Formula; Space group; Case; measured; Theory; Result
LiBiZr₂O₆; P4/mmm; -; -; PBE; theoretical band-gap energy 1.84 eV
CdFeSe₂; Cm; +3% shear deformation between [001] and [010]; -; PBEsol; "largest local magnetic moment (spin contribution) 2.960 Bohr magnetons; strain energy E_s 0.857 meV atom⁻¹; stress in shear 0.413 GPa"
Ru₂B₃; P6₃/mmc; (0001) plane strained biaxially by +1%; unstrained Ru2B3 (P63/mmc): volume 9.36 Å³/atom (diffraction); PBEsol; volume per atom 9.4 Å3/atom
Hf₄Pt₇Ge₆; Im3̄m; -; -; PET-OMat-S (machine-learned potential); volume per atom 17.0 Å3/atom
CoPd₂Ni; Cm; -; -; LDA (VWN); magnetic moment per atom 0.79 μB/atom
TiSiC₂; P6₃mc; ε_[0001] = +3%, uniaxial; -; PBE; "a 3.173 Å; unit-cell edge length c 11.04 Å; D_calc 3.448 g cm⁻³; average nearest-neighbor distance ⟨d_NN⟩ 1.954 Å; minimum first-shell distance around Ti 2.014 Å; first-shell Ti bond distance (max.) 2.139 Å"
ordered LiTa₀.₅Nb₀.₅O₃; C2/m; ε_[100] = -2.4%, uniaxial; -; PBE; theoretical band-gap energy 3.68 eV
Ni2AsSb; P-6m2; at 6 GPa; -; r2SCAN+SOC; "density of states within about 0.2 eV of the Fermi energy 0.405 states/eV per atom; average Fermi velocity 6.538 10⁵ m/s"
TaInO2; P-6m2; -; -; PBE; "D_calc 9.464 g cm⁻³; average nearest-neighbor distance ⟨d_NN⟩ 2.210 Å; a 3.001 Å; unit-cell edge length c 7.371 Å; ⟨d_NN⟩ (O site, 3-fold coordination) 2.134 Å"
CaZrO3; R-3; -; -; HSE06@PBE; theoretical direct band gap 6.808 eV
MgYGaO4; I4mm; -; -; PBEsol; volume per atom 11.3 Å3/atom
CoRh₂CuAl₈; Cmmm; (100) plane strained biaxially by -3%; -; PBE; "a 5.553 Å; unit-cell edge length b 8.246 Å; unit-cell edge length c 8.222 Å; D_calc 4.801 g cm⁻³; average nearest-neighbor distance ⟨d_NN⟩ 2.461 Å; minimum first-shell distance around Al 2.429 Å"